Calculated properties

intermetallic Li₂Y (Fd3̄m), using the Li₂Ca cell parameters by PBEsol => electronic DOS in a window of about ±0.2 eV centered on the Fermi energy 1.030 states/eV per atom
Na₄Fe₃ZnF₁₂ (sodium iron zinc fluoride) (Im3̄m) by PBE+U => formation enthalpy -2.68 eV per atom
hexagonal dinickel silicide by LDA => atomic volume 10.4 Å3/atom [lab value: volume = 10.22 Å³/atom (diffraction)]
ZnCl2 (P42/nmc) by GW (G0W0@PBE) => computed smallest direct gap 6.119 eV
wurtzite CdTe (P63mc) by LDA => elastic constant C33 77.15 GPa, elastic constant C44 12.40 GPa, ν (Hill average) 0.352, aggregate compressional wave velocity VP 3.302 km s⁻¹, shear sound speed (polycrystalline) 1.579 km s⁻¹, θD from the mean sound velocity 163.8 K [lab value: CdTe (F-43m): Poisson's ratio = 0.4, Debye temperature = 160.8 K (from elastic constants, limit T to 0 K); CdTe (zincblende, F-43m): longitudinal speed of sound = 3.35 km/s, transverse speed of sound = 1.7 km/s (300 K)]
intermetallic RuAl₃ (R3̄m) by r2SCAN => formation enthalpy -0.26 eV per atom
mercury(I) sulfate (P2/c) by vdW-DF2 => average electron effective mass 0.31 m_e
TaZr₃N₄ (tantalum zirconium nitride) (R3̄m) by PET-OMat-S (machine-learned potential) => lowest ω_opt(Γ) (< 0 if imaginary) 96.56 cm⁻¹
Yb₂SO (P4/mmm) by PBE (remark: without LO-TO splitting) => highest phonon wavenumber at q = 0 (without LO–TO splitting) 321 cm⁻¹
TiMn2 (P63/mmc), +2% biaxial strain in the (0001) plane by PBEsol (remark: doubtful) => E_strain 10.83 meV atom⁻¹
GaB2N2Sb (Cm) by PBE+D4 => computed smallest direct gap 0.484 eV
GeSi3C4 (R3m), at 15 GPa by PBEsol => atomic volume 10.1 Å3/atom
EuCdZnP2 (P3m1), +3% biaxial strain in the (11-20) plane by PBEsol (remark: doubtful) => electronic DOS in a window of about ±0.2 eV centered on the Fermi energy 0.340 states/eV per atom, spin polarization near the Fermi level 84.89 %
Si₄C₃Ge (Amm2), uniaxial [010] strain of +2.4%, laterally clamped by r2SCAN => mean NN distance 1.969 Å, shortest Ge–X distance (X in the first shell) 2.238 Å, longest Ge bond length in the first coordination shell 2.241 Å
NbW₃S₇Se (Cm), uniaxially strained by -2% along [100] by GFN1-xTB (tight binding) => atomic volume 16.8 Å3/atom
Sr₂HfSnO₆ (strontium hafnium tin oxide) (P4/mmm) by WC => formation enthalpy -2.94 eV per atom
MgZn3S4 (P3m1) by HSE06@PBE => computed smallest direct gap 3.556 eV [lab value: Zn0.75Mg0.25S (alloy, P63mc): band gap = 3.95 eV (film, 300 K, optical transmission)]
ilmenite-type zinc metagermanate (R3̄), under an applied pressure of 3 GPa by rigid-ion Morse (force field) => atomic volume 9.6 Å3/atom
NiTi (P21/m), -1.5% biaxial strain in the (010) plane by PBE => lattice parameter a 2.883 Å, length of lattice vector b 4.086 Å, lattice parameter c 4.849 Å, calculated density 6.483 g/cm³, mean NN distance 2.515 Å, shortest Ni–X distance (X in the first shell) 2.515 Å [lab value: NiTi (P21/m): a = 2.884, b = 4.11, c = 4.665 Å (10 K, powder neutron diffraction, on the paper's own axes); unstrained NiTi (martensite, P21/m): density = 6.45 g/cm³ (typical value for wire)]
SrAl2Si2 (P-3m1) by PBEsol => lattice parameter a 4.178 Å, lattice parameter c 7.327 Å, calculated density 2.965 g/cm³, mean NN distance 2.644 Å [lab value: a = 4.183, c = 7.41 Å (single crystal, 90 K, single-crystal diffraction)]
La₂ScLuO₆ (lanthanum scandium lutetium oxide) (Pm) by PBE => computed smallest direct gap 3.653 eV
aluminum arsenate (I4̄), (001) plane strained biaxially by -1.6% by PBEsol (remark: doubtful) => harmonic average of the effective mass of holes over crystal directions 6.155 m_e
intermetallic CoAu₂Cu₃ (P2/m), (001) plane strained biaxially by -0.5% by PBE => electronic DOS in a window of about ±0.2 eV centered on the Fermi energy 0.587 states/eV per atom, spin polarization near the Fermi level -51.59 %, maximum spin magnetic moment on a single atom 1.649 μB, E_strain 0.677 meV atom⁻¹, mean in-plane stress σ∥ (positive = tensile) -1.450 GPa
zinc-blende gallium bismuthide by PBE+SOC => formation enthalpy 0.02 eV per atom
Hf3TiVN5 (Imm2), +2% uniaxial strain along [010], other dimensions held by PBEsol (remark: doubtful) => electronic DOS in a window of about ±0.2 eV centered on the Fermi energy 0.551 states/eV per atom
InGaO₃ (indium gallium oxide) (R3c), (112̄0) plane strained biaxially by +0.8% by HSE06@PBE => computed bandgap 3.22 eV [lab value: unstrained InGaO3 (β-Ga2O3 type, C2/m): band gap = 3.3 eV (approximate)]
lanthanum disilicate (P2₁/m), (001) plane strained biaxially by +1.5% by r2SCAN => lattice parameter a 5.207 Å, length of lattice vector b 8.806 Å, lattice parameter c 7.512 Å, calculated density 4.460 g/cm³, mean NN distance 1.759 Å, shortest Si–X distance (X in the first shell) 1.609 Å [lab value: unstrained La2Si2O7 (monoclinic, P21/c): density = 4.85 g/cm³]
cubic BaZrO3 (Pm-3m), -3% biaxial strain in the (001) plane by r2SCAN => average electron effective mass 0.50 m_e
NbW3Se8 (Pmm2), -3% uniaxial strain along [100] by LDA => computed bandgap 0.00 eV
AuAgCd2 (Fm-3m) by PBE => lowest ω_opt(Γ) (< 0 if imaginary) 74.77 cm⁻¹
Co₂InP (cobalt indium phosphide) (P2₁) by r2SCAN => computed bandgap 0.00 eV
ordered AlAs₀.₅Sb₀.₅ (Pmn2₁) by PBEsol => harmonic average of the effective mass of holes over crystal directions 0.332 m_e, polycrystalline shear modulus in the Voigt-Reuss-Hill approximation 33.37 GPa, isotropic Young's modulus in the Voigt–Reuss–Hill (VRH) scheme 84.81 GPa, ν (Hill average) 0.271, empirically predicted hardness HV 5.039 GPa